Calculated properties

compound, space group, case, functional, remark, result, observed
SbSe3, P4/mmm, +5.4% shear strain between [001] and [100], DFT-r2SCAN, doubtful, avg. Fermi velocity v_F 10.77 10⁵ m/s, -
sodium copper selenide NaCuSe, #129, "+2.4% (110) biaxial strain, out-of-plane dimension fixed", DFT-PBE, -, frequency of the lowest Γ-point optical mode (negative values denote imaginary frequencies) 33.77 cm⁻¹, -
barium magnesium niobium oxide, #164, -3.6% [0001] uniaxial strain, DFT-r2SCAN, -, hole eff. mass (directional harmonic avg.) 1.342 m_e; E(ε) − E(0) 15.30 meV/atom; uniaxial tensile stress (negative in compression) -9.752 GPa, -
antimony arsenide, #160, -, DFT (LDA), without LO-TO splitting, highest-frequency Γ mode without LO–TO splitting 179 cm⁻¹, -
ordered AlAs0.5P0.5, #115, -, DFT-PBE, -, static k value 10.9, -
rock-salt columbium carbide, #225, "-2.4% (001) biaxial strain, out-of-plane dimension fixed", DFT (LDA), without LO-TO splitting, highest-frequency Γ mode without LO–TO splitting 632 cm⁻¹, "unstrained NbC (Fm-3m): zone-centre TO phonon = 17 THz (zone-centre optical mode, TO and LO not distinguished)"
intermetallic MnFePt, #156, -, SevenNet-0 (machine-learned potential), not the ground state, ΔH_f -0.02 eV/atom, -
magnesium metasilicate, #60, biaxially strained by -2.4% in the (001) plane, DFT (LDA), -, distance from silicon to the furthest atom in its first coordination sphere 1.668 angstrom; lattice strain perpendicular to the (001) planes 1.555 %, -
wurtzite AlAs, P63mc, -, DFT-PBEsol, -, Debye temperature from elastic constants 375.4 K, AlAs (F-43m): Debye temperature = 416 K (single crystal)
ordered W0.75Mo0.25S2, #44, -3% [100] uniaxial strain, PBE+D3(BJ), -, distance from tungsten to the furthest atom in its first coordination sphere 2.415 angstrom; average strain perpendicular to the loading direction 0.487 %, -
diarsenic triselenide, -, "ultrathin sheet, biaxial strain ε_∥ = +1.6%", DFT-r2SCAN, doubtful: it relaxed to a cell whose proportions differ from the given one's by over 8%; without LO-TO splitting, highest-frequency Γ mode without LO–TO splitting 291 cm⁻¹, -
hafnium niobium oxide Hf3NbO8, #221, -, PET-OMat-S (machine-learned potential), -, atomic volume 10.8 Å³/atom, -
WS2, P63/mmc, -1.5% biaxial strain in the (0001) plane, GFN1-xTB (tight binding), -, E(ε) − E(0) 5.932 meV/atom; mean biaxial stress (tension positive) -3.808 GPa, -
CaPd2PAs, #99, keeping the SrPd2PAs lattice, DFT-PBE, -, average nearest-neighbor distance ⟨d_NN⟩ 2.635 angstrom; average Ca-site bond length (16 nearest neighbors) 3.352 angstrom, -
SmCrSn3, P63/mmc, -, DFT-PBE, -, ΔH_f -0.17 eV/atom, -
anti-NiAs-type niobium(III) nitride, -, biaxially strained by +3% in the (0001) plane, PET-OMat-S (machine-learned potential), without LO-TO splitting, highest-frequency Γ mode without LO–TO splitting 627 cm⁻¹, -
intermetallic FeCoNi, #107, -, DFT-r2SCAN, doubtful: it includes the strain energy of another functional's geometry, ΔH_f -0.04 eV/atom, -
intermetallic SrSn2, #191, keeping the SrGa2 lattice, DFT-PBEsol, -, average DOS within approximately ±0.2 eV of the Fermi level 0.481 states/eV per atom; elastic constant C11 155.0 GPa; elastic constant C12 227.1 GPa; elastic constant C13 53.65 GPa; elastic constant C33 74.82 GPa; elastic constant C44 33.47 GPa, -
ilmenite-type manganese metagermanate, #148, pressure: 10 GPa, LAK, -, hole eff. mass (directional harmonic avg.) 2.713 m_e; largest single-site spin moment (m_max) 4.492 Bohr magnetons, "MnGeO3 (R-3) at ambient pressure: ordered moment = 4.6 μB (for Mn, 4.2 K, time-of-flight neutron powder diffraction)"
Zr2PbSiO8, #82, -, DFT-PBEsol, doubtful: it includes the strain energy of another functional's geometry, ΔH_f -2.68 eV/atom, -
ZrSi2CGe2, #44, -, DFT (LDA), -, frequency of the lowest Γ-point optical mode (negative values denote imaginary frequencies) 89.09 cm⁻¹, -
BiSbSe2Te, -, "sheet, -1% biaxial strain in its plane", PET-OMat-S (machine-learned potential), -, frequency of the lowest Γ-point optical mode (negative values denote imaginary frequencies) 43.24 cm⁻¹, -
ordered NbAs0.5P0.5, #8, -1.5% [100] uniaxial strain, DFT-r2SCAN, -, average DOS within approximately ±0.4 eV of the Fermi level 0.245 states/eV per atom; E(ε) − E(0) 2.523 meV/atom; uniaxial tensile stress (negative in compression) -3.134 GPa, -
B3N2P, #44, -, DFT-r2SCAN, -, calculated smallest direct gap 0.786 eV, -
lithium barium titanium hydride LiBaTiH6, #216, -, WC, -, net spin moment 0.11 Bohr magnetons per atom, -
La4Zr3O12, R-3, +1.5% shear strain between [11-20] and [0001], DFT-PBEsol, -, electron effective mass 1.65 m_e, -
hafnium tungsten oxide HfWO4, #7, under +3.6% shear between [001] and [010], SevenNet-0 (machine-learned potential), -, E(ε) − E(0) 1.733 meV/atom; shear component of the stress tensor 1.570 GPa, -
TaMn6Al3As3, P-6m2, -, DFT (LDA), -, average DOS within approximately ±0.4 eV of the Fermi level 0.819 states/eV per atom; DOS spin polarization near E_F 14.29 %; largest single-site spin moment (m_max) 1.719 Bohr magnetons, -
scandium cobalt indium nitride ScCo6InN2, #123, "-3% (001) biaxial strain, out-of-plane dimension fixed", DFT-PBEsol, -, average nearest-neighbor distance ⟨d_NN⟩ 2.000 angstrom; min. Co–1NN distance 1.835 angstrom; distance from cobalt to the furthest atom in its first coordination sphere 1.910 angstrom, -
ScInSi2O7, #5, -, DFT (LDA), -, calculated smallest direct gap 3.581 eV, -
tantalum vanadium hydride TaVH, #8, -, PW91, -, average DOS within approximately ±0.2 eV of the Fermi level 0.618 states/eV per atom; avg. Fermi velocity v_F 4.498 10⁵ m/s, -
tetragonal lead(II) titanate, -, -, GLLB-SC, -, calculated energy band gap 3.11 eV, -